Computed values

Ba3Ti3O6(BO3)2 (P31m) by r2SCAN => volume 12.9 Å³ per atom [lab value: Ba3Ti3O6(BO3)2 (P-62m): volume 13.03 Å³/atom (diffraction)]